Computed values

LDA predicts that AlVO4 in Cmcm has a calculated energy gap of 3.14 eV. HSE gives K3SH in #221 a calculated energy gap of 4.06 eV. HISS gives Sc4Au3Tl in #166 (external pressure of 3 GPa) a calculated energy gap of 0.00 eV. PBEsol+D3 gives Al5As2Sb3 in #119 (+2% biaxial (001) strain at constant perpendicular cell length) a calculated energy gap of 0.75 eV. HSE predicts that Li2BaCaSb2 in #164 has a calculated energy gap of 0.87 eV. SCAN+rVV10 predicts that HfZrN2O in #107 has a calculated energy gap of 2.16 eV. HISS+SOC predicts that Mg3ZnS4 in #166 (fixed Mg3ZnSe4 cell) has a calculated energy gap of 3.00 eV. evGW0@PBEsol gives In2AlN3 in I-4m2 (-0.75% biaxial strain in the (001) plane) a calculated energy gap of 1.21 eV. r²SCAN gives Cs2NaRhF6 in #225 ((001) plane strained biaxially by +1.5%) a calculated energy gap of 2.51 eV. BEEF-vdW gives 2H-MoTe2 in P63/mmc (-3% biaxial strain in the (0001) plane, other dimensions held) a calculated energy gap of 0.70 eV. Experiment gives unstrained MoTe2 (2H, P63/mmc) a band gap of 1.0 eV (indirect, bulk). CAM-B3LYP predicts that Cd2AsI in #122 (external pressure of 2 GPa) has a calculated energy gap of 3.90 eV. RS-DDH+SOC gives BiSCl in #156 a calculated energy gap of 1.88 eV. Experimentally, BiSCl (Pnma) has a band gap of 1.89 eV (experimental value quoted from Springer Materials). HSE gives Rb2AsF5 in #107 (fixed Cs2AsF5 cell) a calculated energy gap of 6.14 eV. TPSS gives ScZrSnC in #186 a calculated energy gap of 0.00 eV. r²SCAN+D3(BJ)-ATM+SOC predicts that BaScAgS2Se in #63 has a calculated energy gap of 1.34 eV. r²SCAN+D3(BJ)-ATM predicts that In3Zn in #221 has a calculated energy gap of 0.00 eV.